Computed values

Ca4CuO5 in I4/m / MACE-MPA-0 (machine-learned potential) (remark: without LO-TO splitting) / highest zone-center phonon frequency 420 cm⁻¹
Fe3As in Pm-3n / HSE / density of states within about 0.2 eV of the Fermi level 0.172 states/eV per atom / spin polarisation near the Fermi level -71.74 % / largest spin moment on one atom 3.151 μB / energy relative to the Pm-3m structure 36.21 meV/atom
Hf4SnBN4 in I4/m / revTPSS / volume 12.3 Å³ per atom
Pb2Sn2CdS5 in R3m, on the lattice of Pb2Sn2ZnS5 / GGA-PBEsol / calculated band gap 0.00 eV
CeIrAl4Ga2 in P4/mmm, at 6 GPa / r²SCAN / volume 17.4 Å³ per atom
zirconium monotelluride in P-6m2, uniaxially strained by +2.4% along [11-20] / LDA / volume 23.2 Å³ per atom [expt.: unstrained ZrTe (P-6m2): volume 23.63 Å³/atom (diffraction)]
AgHf2N3 in P-3m1 / GGA-PBEsol / volume 12.6 Å³ per atom
C6HF5O in Cc, uniaxial [100] strain of -3%, laterally clamped / rVV10 / energy relative to the unstrained cell 1.132 meV/atom / uniaxial stress, positive in tension -1.174 GPa
TaMo2BC in Pmc21 / RPA@r2SCAN (remark: doubtful: it includes the strain energy of another functional's geometry) / formation energy -0.11 eV per atom
CaMg3La2Ir4 in C222 / LDA / density of states within about 0.2 eV of the Fermi level 0.416 states/eV per atom
MAX-phase Ta2GaC / SOGGA / formation energy -0.60 eV per atom
Sr2CaB2Se6 in C2/m, on the lattice of Ba2CaB2Se6 / r2SCAN0 / calculated smallest direct gap 3.419 eV
Pb7STe6 in C2/m, +1% biaxial strain parallel to (001) / GGA-PBEsol / volume 32.5 Å³ per atom
Co2Ni3Pt3Al4 in Pm, at 10 GPa / GGA-PBEsol / calculated band gap 0.00 eV
BaPdAuGa in R3m / HSE / lowest optical phonon at the zone centre (negative if imaginary) 54.99 cm⁻¹
V3Mo2Cr4 in P-3m1, at 15 GPa / r²SCAN / lattice constant a 4.096 Å / lattice constant c 7.559 Å / density 8.357 g/cm³ / mean distance to the nearest neighbour 2.476 Å / shortest distance from Mo to its first shell of neighbours 2.503 Å / longest distance from Mo to its first shell of neighbours 2.890 Å